DFT results

| Formula | Space group | Method | Volume [Å^3/atom] | measured |
|---|---|---|---|---|
| Sc5Pd4Al | P4/mmm | r²SCAN | 18.2 | - |
| WMoTeSe3 | P3m1 | r2SCAN+rVV10 | 21.8 | - |
| ScTiZn2 | No. 123 | r²SCAN | 16.9 | - |
| MgTaNi4 | No. 216 | r²SCAN | 12.5 | - |
| MnZrS3 | P21/m | r²SCAN | 18.8 | - |
| Ce8VS17 | C2/m | r²SCAN | 22.6 | - |
| K2Au2Se3 | No. 15 | r2SCAN+rVV10 | 28.9 | - |
| Zr3Co | No. 63 | r²SCAN | 19.9 | volume = 19.83 Å³/atom (diffraction) |
| Ca3Mg4Si4 | Immm | r²SCAN | 21.9 | - |
| Ti5Ta2Nb5 | No. 12 | r²SCAN | 17.7 | - |
| KPb2SbCl8 | No. 10 | r2SCAN+rVV10 | 31.1 | - |
| YRh3Ge2 | Imma | r²SCAN | 16.7 | - |